Calculated properties

| compound | symmetry | system | theory | result | experimental value |
|---|---|---|---|---|---|
| ZnCr2O2(PO4)2 | P21/c | - | r2SCAN+U | mass per unit volume 3.99 g/cm^3; energy above the convex hull of competing phases 44 meV/atom | - |
| LaCmAu2 | P2_1/m | - | DFT-r2SCAN | E_f -0.84 eV atom⁻¹ | - |
| Ga2Ge2O4(CO3)2(O2) | C2 | - | r2SCAN+rVV10 | mass per unit volume 3.54 g/cm^3; energy above the convex hull of competing phases 191 meV/atom; cohesive energy (E_coh) 5.05 eV atom⁻¹ | - |
| TaFe2 intermetallic | P6_3/mmc | - | PBEsol+DMFT at 600 K with a fixed double counting, paramagnetic | DMFT spectral gap in the paramagnetic state 0.0 eV; mass renormalisation factor within DMFT 1.77; DMFT Sommerfeld coefficient Cel/T per formula unit 16.8 mJ/(mol K²); largest unscreened (instantaneous) local moment along one axis within DMFT 1.96 Bohr magnetons; largest long-lived local moment along one axis in paramagnetic DMFT 0.71 Bohr magnetons | band gap 0 eV (metallic, no gap) |
| lithium beryllium titanium fluoride (LiBeTiF7) | P2_13 | - | r2SCAN+U | E_f -3.50 eV atom⁻¹ | - |
| Al(AsF6)F2 | C2/m | - | DFT-r2SCAN | bulk modulus 42 GPa | - |
| antiperovskite Mg3PN | - | - | DFT-r2SCAN | atomic volume 14.3 A^3/atom | - |
| HfGeF8 | Pbcm | - | r2SCAN+rVV10 | net magnetic moment μ 0.00 μB per atom | - |
| Mn4Os2Zn2C | P4/mmm | - | r2SCAN with spin-orbit coupling in second variation | orbital moment mL of the most magnetic atom calculated with r²SCAN 0.003 Bohr magnetons | - |
| nickel ditelluride(120) surface | Pnnm | treated as non-magnetic | r2SCAN+rVV10 | vacuum work function 4.81 eV | NiTe2 (P-3m1): work function 4.5 eV (single crystal, (0001) face, 300 K, low-energy cutoff in two-photon photoemission) |
| Nb2VO7 | C2 | - | r2SCAN+U+rVV10 | atomic volume 13.2 A^3/atom | - |
| BaLaCoRuO6 | P21 | - | r2SCAN+U | maximum magnetic moment on an individual atom 2.58 Bohr magnetons; magnetic polarization J 0.00 T; FM stabilisation energy against the most favourable competing order -17 meV per magnetic atom | - |